Task: estimate the GGA-PBEsol result for S substituting for N in MnCN2 (space group R-3m) (1 in 16) (remark: doubtful: the moment doesn't fit the electron count, so bands are partly filled on this k-mesh).
Answer: net spin moment of the cell 0.571 μB and largest spin moment on one atom 4.068 μB

Q: What does r²SCAN give for LuNbO4 (space group I41/amd)?
A: The mean electron mass is 1.03 electron masses.

Q: What does HSE give for the (10-10) surface plane of cobalt nickel tungsten phosphide CoNiW2P4 (space group P-3m1) (t_film = 8.6 Å) (remark: doubtful: it includes the strain energy of another functional's geometry)?
A: The surface energy is 2.20 J/m².

Task: estimate the r²SCAN result for the Hf_{Nb}^{×} defect (next to 4 C and 2 N) in C3 Hf4 N3 Nb2 (space group P2/m) (calculated in a cell of 24 atoms).
Answer: density of states within about 0.4 eV of the Fermi level 0.276 states/eV per atom

Q: What does r²SCAN give for the (100) surface plane of Ir8Co intermetallic (space group I4/mmm) (t_film = 8.0 Å) (remark: doubtful)?
A: The surface energy is 2.98 J/m².

Task: estimate the HSEsol result for the Va_{Cs}^{×} defect in cesium bismuth fluoride Cs2BiF6 (space group P-3m1) (calculated in a cell of 27 atoms) (remark: doubtful: the average over energy may be far from the value at the Fermi level itself, and can even change the other way).
Answer: density of states within about 0.4 eV of the Fermi level 0.308 states/eV per atom

Q: What does GGA-PBEsol give for LiI (space group Fm-3m)?
A: The calculated widest gap near the Fermi level is 4.318 eV and the calculated gap between filled and empty levels is 4.318 eV.
Experiment gives LiI (Fm-3m) a band gap of 6.4 eV.

Q: What does DFT-LDA give for the (100) surface plane of Zr2Al3 intermetallic (space group Fdd2) (t_film = 7.2 Å) (remark: doubtful: it includes the strain energy of another functional's geometry)?
A: The surface energy is 2.00 J/m².

Q: What does rev-vdW-DF2 give for the (100) surface of W2B3 (space group Imm2) (12.1 Å film)?
A: The density of states within about 0.2 eV of the Fermi level is 0.257 states/eV per atom.

Q: What does GGA-PBEsol give for the (100) surface plane of strontium ruthenium nickel silicide SrRuNiSi2 (space group I-4m2) (t_film = 8.0 Å)?
A: The calculated band gap is 0.00 eV.

Task: estimate the HSE result for the Va_{O}^{×} defect (site 2 of 3) in gallium oxide Ga2O3 (space group R3m) (calculated in a cell of 35 atoms).
Answer: calculated widest gap near the Fermi level 3.419 eV and calculated gap between filled and empty levels 3.419 eV
In experiments on undoped Ga2O3 (C2/m), the band gap is 4.8 eV.

Task: estimate the r2SCAN+SOC result for La2NiZn3 intermetallic (space group Pmm2).
Answer: density of states within about 0.4 eV of the Fermi level 0.806 states/eV per atom

Task: estimate the GGA-PBEsol result for the zirconium cobalt phosphide Zr2Co12P7 (space group P-6).
Answer: lattice constant a 8.806 Å and lattice constant c 3.503 Å

Task: estimate the HSE result for As1 Br1 Cl1 P1 Sr4 (space group P2/m).
Answer: calculated band gap 2.13 eV

Task: estimate the PET-OMat-S (machine-learned potential) result for the Hf_{Ni} defect in ε-FeSi-type NiSi (substituted fraction x = 1/16).
Answer: substitution energy 0.62 eV

Task: estimate the GGA-PBEsol result for the (100) surface plane of beryllium zinc telluride BeZn2Te3 (space group Imm2) (t_film = 8.4 Å).
Answer: ionization potential 5.23 eV

Task: estimate the mBEEF result for the (100) surface plane of rubidium silver mercury telluride RbAgHgTe2 (space group C2/m) (t_film = 13.7 Å).
Answer: electron affinity 3.64 eV

Q: What does HSE give for chalcopyrite CdSnAs2?
A: The calculated widest gap near the Fermi level is 0.368 eV and the calculated gap between filled and empty levels is 0.368 eV.
When it is measured, the band gap is 0.26 eV (chalcopyrite, 298 K).

Q: What does GGA-PBEsol give for Pt2Au2Cu3 intermetallic (space group P-1) (remark: doubtful: it relaxed to a cell whose proportions differ from the given one's by over 8%)?
A: The density of states within about 0.2 eV of the Fermi level is 0.402 states/eV per atom, the shear modulus (Hill average) is 47.12 GPa, the Young's modulus (Hill average) is 130.9 GPa, the Poisson's ratio (Hill average) is 0.389, the longitudinal speed of sound in a polycrystal is 3.983 km/s and the transverse speed of sound in a polycrystal is 1.698 km/s.

Q: What does r²SCAN give for the (010) surface plane of tantalum niobium nitride TaNbN (space group P21/m) (t_film = 9.3 Å)?
A: The work function is 3.61 eV.

Q: What does r2SCAN+rVV10 give for the Ni_{Pd} defect (next to 1 In, 6 Pd and 7 Ti) in Ti2Pd3In intermetallic (space group P-3m1) (substituted fraction x = 1/18)?
A: The substitution energy is 0.39 eV.

Q: What does HISS give for the (001) surface plane of ScAu8Ga2 intermetallic (space group C2/m) (t_film = 19.4 Å)?
A: The work function is 4.40 eV.

Task: estimate the SOGGA result for Mn6BSiGe (space group P-6).
Answer: calculated band gap 0.00 eV

Q: What does HSE give for the (11-20) surface plane of Ge1 Na1 P1 (space group P63mc) (t_film = 10.9 Å)?
A: The calculated band gap is 0.98 eV.